[PBEsol] LiGaMo2O8 (P-1): mean atomic volume = 12.9 Å³ per atom; vs measured: volume 12.93 Å³/atom (293 K, diffraction)
[LDA] AuCoCuIn (F4̄3m, #216), -3.6% biaxial strain parallel to (110) (remark: doubtful): strain component in the direction normal to (110) = 3.446 %